| Formula | Symmetry | Case | Theory | Remark | Volume [Å³ per atom] | lab value |
|---|---|---|---|---|---|---|
| Mg2Cu2BiSb | P-4m2 | - | HISS+SOC | - | 20.7 | - |
| NiRu7 | P-6m2 | ε_biax = -1% in the (10-10) plane | PET-OMAD-S (machine-learned potential) | - | 12.8 | - |
| Sc2PSe | Pmmn | - | HSE12 | - | 19.4 | - |
| C14H8Se2 | P21/c | ε_biax = -1% in the (100) plane | PET-OMAD-S+D3(BJ) (machine-learned potential) | - | 10.7 | unstrained C14H8Se2 (P21/c): volume 12.07 Å³/atom (298 K, diffraction) |
| ZnIn3AsSe4 | P1 | P1 order with 50% unlike pairs | PET-OMAD-S (machine-learned potential) | - | 27.1 | - |
| YHfPt6 | P4/mmm | - | HSE06 | - | 16.5 | - |
| Ca3SiO | Imma | uniaxial strain ε = -2% along [100] | r2SCAN | - | 20.6 | unstrained Ca3SiO (Pnma): volume 20.98 Å³/atom (diffraction) |
| LaAg2Ga2 | I4/mmm | - | BEEF-vdW | - | 22.0 | - |
| InCdTiCl6 | P312 | - | r2SCAN | - | 28.8 | - |
| Ni2PdCuSn4 | P-3m1 | - | HSE06 | - | 18.1 | - |
| YZrNO2 | I212121 | at a pressure of 8 GPa | r2SCAN | - | 12.8 | - |
| CClAs | I4mm | at a pressure of 1.5 GPa | PET-OMAD-S+D3(BJ) (machine-learned potential) | - | 26.3 | - |
| Sc4CoZnAlGa | R3m | - | PBEsol | - | 17.5 | - |
| BaCoSe2O8 | R-3 | parallel spin configuration | r2SCAN | - | 13.7 | - |
| orthorhombic tridymite (silica) | C2221 | - | MACE-MPA-0 (machine-learned potential) | - | 15.8 | volume 15.08 Å³/atom (diffraction) |
| Ni6Mn5Fe | C2/m | - | r2SCAN | doubtful: it relaxed to a cell whose proportions differ from the given one's by over 8% | 12.4 | - |
| AgNbN2 | R-3m | - | PBEsol | - | 13.1 | - |
| SrGa2P2 | P63/mmc | - | PBEsol | - | 21.9 | - |
| CuGe4Se5 | Immm | - | SevenNet-l3i5 (machine-learned potential) | - | 21.5 | - |
| L10 CoNi | P4/mmm | started as P4/mmm | MS1 | - | 10.6 | - |
| Mo2Au | I4/mmm | - | r2SCAN | - | 16.1 | - |
| MoRu12 | Im-3 | ε_biax = -0.75% in the (001) plane | PET-OMat-S (machine-learned potential) | - | 14.3 | - |
| AmAs | R-3m | - | PBEsol | not the ground state | 24.6 | - |
| Ga2AsP | Pmc21 | - | PBEsol | - | 21.3 | - |